Simulation summary

1. YIn$_2$GaO$_6$ (space group R3): SevenNet-0 (machine-learned potential) cell volume per atom 12.8 A^3/atom
2. Ru2CoNi (space group P4/mmm): rSCAN cell volume per atom 12.3 A^3/atom
3. WSiC$_2$ (space group Pmn2$_1$), under biaxial strain of +1.5% in the (010) plane: PBEsol cell volume per atom 11.7 A^3/atom
4. ordered Sn$_{0.5}$Si$_{0.5}$O$_2$ (space group P2): rigid-ion Morse (force field) cell volume per atom 14.8 A^3/atom
5. ordered YSc$_{0.5}$Ga$_{0.5}$N$_2$ (space group P2/m): PET-OMAD-S+D3(BJ) (machine-learned potential) cell volume per atom 12.1 A^3/atom
6. MoPt2-type CrNi$_2$: PBEsol cell volume per atom 10.5 A^3/atom
7. t-hafnium(IV) oxide: PET-OMAD-S (machine-learned potential) cell volume per atom 10.9 A^3/atom; vs measured: HfO2 (P21/c): volume = 11.53 Å³/atom (diffraction)
8. rock-salt lead monotelluride: PBE cell volume per atom 35.6 A^3/atom; vs measured: volume = 33.60 Å³/atom (diffraction)
9. CsPt$_2$Se$_3$ (space group R$\bar{3}$m): BLYP cell volume per atom 31.1 A^3/atom
10. ordered Ta$_{0.5}$Nb$_{0.5}$N (space group P$\bar{6}$m2): PET-OMAD-S (machine-learned potential) cell volume per atom 10.7 A^3/atom
11. CuTiO$_2$ (space group R$\bar{3}$m): PBEsol cell volume per atom 11.0 A^3/atom
12. ordered Hg$_{0.5}$Zn$_{0.5}$Te (space group P3m1): PET-OMat-S (machine-learned potential) cell volume per atom 33.1 A^3/atom